Task: estimate the rVV10 result for triclinic ordered Pb2CdO2Br0.5Cl1.5 [P1].
Answer: mean atomic volume 22.6 Å^3/atom

Task: estimate the r2SCAN meta-GGA result for μ-Co7Nb6.
Answer: mean atomic volume 13.9 Å^3/atom

Task: estimate the r2SCAN meta-GGA result for monoclinic ordered CaAuGa1.5Al0.5 [Cm] (at 2 GPa).
Answer: mean atomic volume 19.1 Å^3/atom

Task: estimate the rVV10 result for triclinic C4H5NO4Se [P-1] (+2.4% [010] uniaxial strain).
Answer: mean atomic volume 10.5 Å^3/atom

Task: estimate the rMS-RPBEl result for trigonal MoN2Ta3 [P3m1] (biaxial ε∥ = -3%, (0001) plane).
Answer: mean atomic volume 12.8 Å^3/atom

As measured, C5H4O3 (P21/c) at ambient pressure has a volume of 10.32 Å³/atom (293 K, diffraction).
Task: estimate the HSE06+D3 result for monoclinic C5H4O3 [P21/c] (at 6 GPa).
Answer: mean atomic volume 7.9 Å^3/atom

Task: estimate the HSE06+D3 result for C4H10Se [P1].
Answer: mean atomic volume 9.7 Å^3/atom

Task: estimate the DFT (PBEsol) result for tetragonal AlMgScTe4 [I-4] (+1% [110] uniaxial strain).
Answer: mean atomic volume 33.4 Å^3/atom

Task: estimate the GAM result for tetragonal BaSbY [I4/mmm].
Answer: mean atomic volume 37.9 Å^3/atom

Q: What does r2SCAN meta-GGA give for monoclinic AgPt2S4 [P2/m]?
A: The mean atomic volume is 19.5 Å^3/atom.

Q: What does AM05 give for ScAgSe2 [P-3m1]?
A: The mean atomic volume is 21.2 Å^3/atom.

Q: What does PET-OMat-S+D3(BJ) (machine-learned potential) give for tetragonal Cu2MgTe4Ti [I-42m]?
A: The mean atomic volume is 27.9 Å^3/atom.

Q: What does r2SCAN meta-GGA give for orthorhombic Cd2Pb3S3Se2 [Imm2]?
A: The mean atomic volume is 32.8 Å^3/atom.

In experiments on SZn (16-layer polytype, P63mc) at ambient pressure, the volume is 19.78 Å³/atom (diffraction).
Q: What does Stillinger-Weber (force field) give for trigonal SZn [P3m1] (at 4 GPa)?
A: The mean atomic volume is 19.0 Å^3/atom.

Measurements on C6H10F6N2Si (P2/c) at ambient pressure find a volume of 9.40 Å³/atom (100 K, diffraction).
Q: What does r2SCAN+rVV10 give for C6H10F6N2Si [P2/c] (at 8 GPa)?
A: The mean atomic volume is 7.4 Å^3/atom.

Q: What does SG4 give for tetragonal Ag2LiSe4Ta [I-4]?
A: The mean atomic volume is 25.1 Å^3/atom.

Task: estimate the DFT-LDA result for trigonal C3SiTaTi5 [P3m1].
Answer: mean atomic volume 12.8 Å^3/atom

Task: estimate the r2SCAN meta-GGA result for monoclinic O5Pb2Sc2 [C2/m].
Answer: mean atomic volume 15.6 Å^3/atom

In experiments on unstrained HgS (F-43m), the volume is 25.05 Å³/atom (diffraction).
Task: estimate the MACE-MPA-0 (machine-learned potential) result for β-HgS (biaxial ε∥ = +0.75%, (001) plane).
Answer: mean atomic volume 27.2 Å^3/atom

Q: What does AM05 give for monoclinic Ga3InN3Sb [Cm] (biaxial ε∥ = +1.2%, (001) plane)?
A: The mean atomic volume is 19.2 Å^3/atom.

Q: What does MACE-MPA-0 (machine-learned potential) give for rhombohedral CoHf2V3 [R-3m] (at 10 GPa)?
A: The mean atomic volume is 14.7 Å^3/atom.

Task: estimate the DFT (PBEsol) result for tetragonal AgIn5 [I4/mcm].
Answer: mean atomic volume 24.2 Å^3/atom

Measurements on Li2SiZn (P-3m1) find a volume of 16.06 Å³/atom (diffraction).
Task: estimate the PET-OMAD-S (machine-learned potential) result for cubic Li2SiZn [F-43m].
Answer: mean atomic volume 13.3 Å^3/atom

Task: estimate the DFT-LDA result for monoclinic Mg2O8Ta3 [C2/m].
Answer: mean atomic volume 11.4 Å^3/atom

Task: estimate the PET-OMat-S (machine-learned potential) result for tetragonal AlCoRu2 [P4/mmm].
Answer: mean atomic volume 12.9 Å^3/atom

Q: What does r2SCAN+D3(BJ) give for trigonal As2Bi4Se3 [P-3m1] (-0.75% [1-100] uniaxial strain)?
A: The mean atomic volume is 27.8 Å^3/atom.

Q: What does DFT (PBEsol) give for tetragonal AgGdSe2 [I41md] (at 6 GPa)?
A: The mean atomic volume is 21.8 Å^3/atom.

Q: What does MACE-MPA-0 (machine-learned potential) give for Pb3ZnSe3Te [Pm]?
A: The mean atomic volume is 35.8 Å^3/atom.

Task: estimate the optB86b-vdW result for cubic Ne [Im-3m] (at 2 GPa).
Answer: mean atomic volume 15.2 Å^3/atom

Q: What does DFT (PBEsol) give for Sn6Ge5Si [P3m1]?
A: The mean atomic volume is 28.2 Å^3/atom.

Q: What does GFN1-xTB (tight binding) give for orthorhombic ordered Zr0.25Ti1.75N [Amm2]?
A: The mean atomic volume is 12.4 Å^3/atom.

Q: What does DFT (PBEsol) give for orthorhombic BiCuS2SeSr [Cmcm]?
A: The mean atomic volume is 23.3 Å^3/atom.